Calculated properties

| formula | symmetry | case | theory | remark | net magnetic moment [μB/atom] | lab value |
|---|---|---|---|---|---|---|
| AuCrO<sub>2</sub> | R-3m, rhombohedral | - | DFT-PBE | - | 0.8 | - |
| MnCo2Ni | Pmm2 | (110) surface, 4.1 Å film | DFT-PBE | - | 1.9 | - |
| HfTi<sub>2</sub>VO<sub>8</sub> | P-1, triclinic | - | HSE06+D3(BJ)-ATM | - | 0.1 | - |
| Cu3Au-type VPt<sub>3</sub> | - | - | LDA (VWN) | - | 0.3 | saturation moment per atom = 0.025 μB (4.2 K, high-field magnetization to 150 kOe) |
| Ni<sub>3</sub>Fe | - | slab cut parallel to the (111) plane, ~8 Å thick, outermost Ni replaced by Pt | AM05 | - | 1.1 | - |
| VSe<sub>2</sub> | P-3m1, trigonal | nanosheet, thickness 1 layer | DFT-PBEsol | doubtful | 0.1 | - |
| Cr2Se2Te | R3m | - | DFT (LDA) | - | 1.2 | - |
| Ta<sub>3</sub>CrSe<sub>8</sub> | - | nanosheet | PW91 | - | 0.1 | - |
| ThCr2Si2-type LaCo<sub>2</sub>P<sub>2</sub> | I4/mmm, tetragonal | - | DFT (r2SCAN) | - | 0.2 | saturation moment per atom = 0.156 μB (tetragonal, magnetic measurement) |
| Ti<sub>2</sub>CrN<sub>3</sub>(001) surface | Immm, orthorhombic | slab thickness = 8.8 Å | DFT (r2SCAN) | - | 0.4 | - |
| CuCoMnNi | P4mm, tetragonal | - | DFT-PBEsol | - | 0.9 | - |
| vacancy-ordered double perovskite Cs<sub>2</sub>MoCl<sub>6</sub>(111) surface | Fm-3m, cubic | slab thickness = 12.2 Å | DFT (r2SCAN) | - | 0.2 | - |
| Co<sub>2</sub>Cu | C2/m, monoclinic | - | RPBE | - | 1.1 | - |
| wolframite-type NiWO<sub>4</sub>(001) surface | - | slab thickness = 9.8 Å | DFT (r2SCAN) | - | 0.3 | - |
| Fe<sub>3</sub>CoPdNi(010) surface | Amm2, orthorhombic | slab thickness = 5.6 Å | r²SCAN+rVV10 | - | 2.0 | - |
| Li<sub>6</sub>VBr<sub>8</sub> | Fm-3m, cubic | - | rSCAN | - | 0.2 | - |
| NaCl-type GdN(001) surface | - | slab thickness = 19.9 Å | DFT-PBE | - | 3.5 | - |
| FeCoNi(100) surface | C2/m, monoclinic | slab thickness = 11.9 Å | DFT (r2SCAN) | - | 1.7 | - |
| IrNi<sub>2</sub>Au(110) surface | Pmmm, orthorhombic | slab thickness = 6.5 Å | DFT (LDA) | - | 0.3 | - |
| SrMn<sub>2</sub>As<sub>2</sub>(11-20) surface | P-3m1, trigonal | slab thickness = 4.0 Å | DFT-PBEsol | not the ground state | 1.4 | - |
| cubic double perovskite Sr<sub>2</sub>CrReO<sub>6</sub> | - | - | PBE+U | doubtful | 0.1 | Sr2CrReO6 (Fm-3m): saturation moment per atom = 0.129 μB (film, magnetometry) |
| TiMo3C2N2 | P3m1 | - | DFT-PBEsol | - | 0.1 | - |
| VNiSi | F-43m | (110) surface, 9.6 Å film | DFT-PBE | - | 0.0 | - |
| Fe<sub>2</sub>PtNi(110) surface | Pmmm, orthorhombic | slab thickness = 4.3 Å | DFT-PBE | - | 1.9 | - |
| EuRh<sub>2</sub>As<sub>2</sub> | I4/mmm, tetragonal | - | DFT-PBEsol | - | 1.4 | - |
| CoNiAl2 | P4/mmm | - | DFT-PBEsol | - | 0.1 | - |
| Cu2Sb-type MnAlGe | - | - | DFT-PBE | - | 0.6 | saturation moment per atom = 0.567 μB (Cu2Sb type) |
| FeCo<sub>3</sub> | P2/m, monoclinic | - | DFT-PBE | - | 1.8 | - |
| Co<sub>3</sub>Pd(100) surface | Imm2, orthorhombic | slab thickness = 7.7 Å | DFT-PBE | - | 1.5 | - |
| FeSi-type MnSi(001) surface | - | slab thickness = 6.8 Å | RPBE | - | 0.9 | - |
| ZrV | Pm-3m, cubic | - | DFT (r2SCAN) | - | 1.4 | - |
| L10 NiMn(110) surface | - | slab thickness = 10.2 Å | DFT-PBE | - | 2.2 | - |